Computed values

Q: What does GGA-PBEsol give for Ba8Bi4OH2 (I4/mmm, no. 139)?
A: The mass per unit volume is 6.371 g cm⁻³, the average nearest-neighbor distance is 2.932 Å, the cell length c is 37.92 Å and the average distance from the Bi site to its first coordination shell is 3.752 Å.
In experiments on it, a = 5.191, c = 38.376 Å (X-ray diffraction).

Task: estimate the GGA-PBEsol result for Zr2Ta (P3m1, no. 156).
Answer: density of states within about 0.4 eV of the Fermi energy 1.478 states/eV per atom

Task: estimate the GGA-PBEsol result for lanthanum metal (Im-3m, no. 229).
Answer: density of states within about 0.2 eV of the Fermi energy 2.762 states/eV per atom, average Fermi velocity 3.175 10⁵ m/s and E − E_hcp 104.9 meV per atom

Task: estimate the PBE+D3 result for ordered In0.75Al0.25N (Pm, no. 6) (+0.75% biaxial strain in the (100) plane).
Answer: CBM effective mass 0.08 mₑ

Q: What does PET-MAD-S 1.6 (machine-learned potential) give for MgCdH3F (Amm2, no. 38)?
A: The formation enthalpy is -0.80 eV atom⁻¹.

Q: What does GGA-PBE give for rock salt lead monoselenide (Fm-3m, no. 225) (+0.8% biaxial strain in the (001) plane)?
A: The mass per unit volume is 7.815 g cm⁻³, the average nearest-neighbor distance is 3.101 Å, the d_min(Se–first shell) is 3.101 Å, the maximum first-shell bond length around selenium is 3.131 Å and the (001) out-of-plane strain is -0.171 %.
As measured, unstrained PbSe (clausthalite, Fm-3m) has a density of 8.1 g/cm³ (288 K).

Q: What does HSE06@PBE give for CdBiS2Cl (Pnma, no. 62) (-3% biaxial strain in the (100) plane, other dimensions held)?
A: The calculated Eg (direct) is 3.075 eV.

Q: What does GGA-PBEsol give for copper tantalum telluride (P-43m, no. 215)?
A: The mass per unit volume is 7.266 g cm⁻³, the average nearest-neighbor distance is 2.587 Å, the a is 5.863 Å and the average nearest-neighbor distance at the 4-coordinate Te site is 2.596 Å.
Experimentally, it has a = 5.93 Å (X-ray diffraction).

Task: estimate the CHGNet 0.3.0 (machine-learned potential) result for NaFeO2 (R-3m) (+0.8% uniaxial strain along [0001]).
Answer: energy difference ΔE with respect to the unstrained lattice 0.236 meV per atom and uniaxial tensile stress (negative in compression) 0.857 GPa

Q: What does MS2 give for Pb2ZrTiO6 (P4mm) (remark: doubtful: it includes the strain energy of another functional's geometry)?
A: The formation enthalpy is -2.56 eV atom⁻¹.

Task: estimate the GGA-PBE result for Sr2TiN2F2 (I4/mmm, no. 139) (at 10 GPa) (remark: doubtful: the gap is so narrow that the bands may be inverted).
Answer: direction-averaged hole mass mh (harmonic mean) 0.815 mₑ

Task: estimate the HSE06@PBE result for InGaS2 (P-6m2) (-2.25% uniaxial strain along [1-100], other dimensions held).
Answer: calculated E_gap 1.97 eV

Task: estimate the GGA-PBE result for ordered AlAs0.5P0.5 (P-4m2, no. 115) (-1% uniaxial strain along [110]).
Answer: a 3.959 Å, cell length c 5.634 Å, mass per unit volume 3.007 g cm⁻³, average nearest-neighbor distance 2.415 Å, d_min(Al–first shell) 2.400 Å and maximum first-shell bond length around aluminum 2.459 Å

Q: What does GFN1-xTB (tight binding) give for GeSi2 (Imm2) (+1.6% biaxial strain in the (001) plane, other dimensions held)?
A: The lowest zone-center optical phonon frequency (negative if imaginary) is 89.94 cm-1.

Task: estimate the GGA-PBE result for GaAl2BBi4 (P3m1, no. 156).
Answer: mass per unit volume 6.668 g cm⁻³, average nearest-neighbor distance 2.641 Å, a 4.376 Å, cell length c 14.57 Å and average distance from the Bi site to its first coordination shell 2.693 Å

Q: What does PBE+D3(BJ) give for lead(IV) fluoride (I4/mmm, no. 139) (at 4 GPa)?
A: The a is 4.274 Å, the cell length c is 7.507 Å, the mass per unit volume is 6.857 g cm⁻³, the average nearest-neighbor distance is 2.043 Å, the maximum first-shell bond length around fluorine is 2.137 Å and the volumetric strain is -11.04 %.
Measurements on PbF4 (SnF4 type, I4/mmm) at ambient pressure find a = 4.247, c = 8.03 Å. Measurements on PbF4 (tetragonal, I4/mmm) at ambient pressure find a density of 6.7 g/cm³ (298 K).